Simulation summary

Within r2SCAN+rVV10, Cl₁₁Hg₅Tl (C2/m, #12) is found to have a mean atomic volume of 26.7 Å³/atom. Measurements on Cl11Hg5Tl (C2/m) find a volume of 27.67 Å³/atom (diffraction).

Within r2SCAN, of the electrons alone, w-BN is found to have an optical birefringence of 0.036 and a real part of the refractive index of 2.111. In the lab, BN (4-coordinated) shows a refractive index of 2.117 (at 589 nm). In the lab, BN (hexagonal layered (hBN), P63/mmc) shows a size of the birefringence of 0.9 (single crystal, at 250 nm, optically negative, imaging spectroscopic ellipsometry).

F₃LiRa (Pm3̄m, #221) was studied in r²SCAN, where its static dielectric constant κ equals 13.0.

HNi (P6₃mc, #186) was studied in r²SCAN, where its density ρ equals 7.25 g/cm3, its signed distance to the hull of all other phases (positive above) equals 26 meV atom⁻¹, its energy of cohesion equals 3.48 eV per atom and its DOS at the Fermi level equals 0.36 per eV per atom.

Within HSE06, AgAsLi₂ (Cmcm, #63) is found to have a calculated band gap of 0.47 eV.

Within r²SCAN, AuH₂Pd₂ (Imm2, #44) is found to have a heat of formation of -0.05 eV per atom.

enargite AsCu₃S₄ was studied in r2SCAN+rVV10, where its DOS effective mass of electrons mde equals 0.16 mₑ, its electron effective mass in the lightest direction equals 0.18 mₑ, its m*e along the heaviest axis equals 0.26 mₑ, its energy separation to the next conduction band at the CBM equals 0.31 eV, its DOS effective mass md* for holes equals 1.15 mₑ and its smallest principal effective mass of holes equals 0.62 mₑ.

Within PBEsol, AgSb₂Sc (P4/nmm, #129) is found to have a density ρ of 7.56 g/cm3 and a DOS at the Fermi level of 0.29 per eV per atom.

OSbTbZn (P4/nmm, #129) was studied in r²SCAN, where its density ρ equals 7.68 g/cm3 and its signed distance to the hull of all other phases (positive above) equals 10 meV atom⁻¹.

Cl₃Lu (C2/m, #12) was studied in r2SCAN+rVV10, where its minimum optical phonon frequency at q = 0 equals 50 cm^-1 and its highest zone-centre vibrational frequency including the LO shift equals 281 cm^-1.

Within r2SCAN+rVV10, ClNa₃S (R3c, #161) is found to have a magnetic moment of 0.00 μB/atom.

Na2LiTl2 (I4/mmm) was studied in r²SCAN, where its heat of formation equals -0.16 eV per atom.